DFT results

Compound, Symmetry, System, Theory, Remark, Result, measured
monoclinic BaO6SrTi2, No. 8, ε_biax = +0.8% in the (010) plane, rigid-ion Morse (force field), doubtful, volume 12.6 Å³ per atom, -
tetragonal Ni6PdPt, No. 123, -, PBEsol, -, volume 11.6 Å³ per atom, -
delafossite CuInO2, R-3m, +1.5% biaxial strain in the (11-20) plane, PBE, without LO-TO splitting, highest zone-center phonon frequency 593 cm⁻¹, "unstrained CuInO2 (3-layer polytype, R-3m): highest zone-centre phonon = 678 cm⁻¹ (powder, Raman)"
HfS2Se2Ti, -, "2D slab, εxx = +1.5%, other strain components zero, x ∥ shortest lattice vector", HSE06, -, theoretical band gap 0.95 eV, -
orthorhombic VW2, No. 69, ε_biax = +0.8% in the (001) plane, RPBE, -, "density of states within about 0.2 eV of the Fermi level 0.596 states/eV per atom; mean Fermi velocity 5.735 10⁵ m/s; energy relative to the unstrained cell 2.455 meV/atom; mean in-plane stress, positive in tension 3.265 GPa", -
tetragonal Hf2O9Sr3Zr, No. 123, -, SCAN, -, mean electron effective mass 0.53 electron masses, -
WNbSSe3, P3m1, -, r2SCAN+D3(BJ), -, density of states within about 0.2 eV of the Fermi level 0.504 states/eV per atom, -
bcc Fe, -, -, PBE, -, elastic constant C12 152.6 GPa; elastic constant C44 98.02 GPa; largest spin moment on one atom 2.160 μB; Poisson's ratio (Hill average) 0.313; longitudinal speed of sound in a polycrystal 6.147 km/s; transverse speed of sound in a polycrystal 3.207 km/s, "C12 = 146.5 GPa (bcc), C44 = 116 GPa (α, 298 K), ordered moment = 2.22 μB (bcc, for Fe, polarised neutron diffraction), Poisson's ratio = 0.292 (298 K), longitudinal speed of sound = 5950 m/s, or 5.95 km/s (298 K, electrolytic iron), transverse speed of sound = 3.23 km/s (from measured elastic properties)"
tetragonal Co3Fe4Ni, No. 123, -, PBE, -, net magnetic moment 2.10 μB per atom, -
tetragonal Hf2O8TiZr, No. 111, ε_biax = -2.4% in the (001) plane, PW91, -, "energy relative to the unstrained cell 17.21 meV/atom; mean in-plane stress, positive in tension -10.89 GPa", -
Zr4O7Te, Pmm2, -, PBEsol, -, volume 14.1 Å³ per atom, -
Ba8P4OH2, I4/mmm, -, revPBE+D3(BJ), -, mean electron effective mass 0.21 electron masses, -
Mn6ZnGaC2, P4/mmm, -, PBEsol, -, density of states within about 0.2 eV of the Fermi level 0.844 states/eV per atom; spin polarisation near the Fermi level -41.83 %; largest spin moment on one atom 2.276 μB, -
orthorhombic CoMnSc, No. 74, "[010], [001] shear strain component = +3.38%", PBEsol, not the ground state, net magnetic moment 0.39 μB per atom, -
K2Mn8O17, C2/m, -, r²SCAN, -, largest spin moment on one atom 3.010 μB, -
tetragonal Co3Fe, No. 123, -, MACE-MPA-0 (machine-learned potential), doubtful: it relaxed to a cell whose proportions differ from the given one's by over 8%, volume 11.4 Å³ per atom, -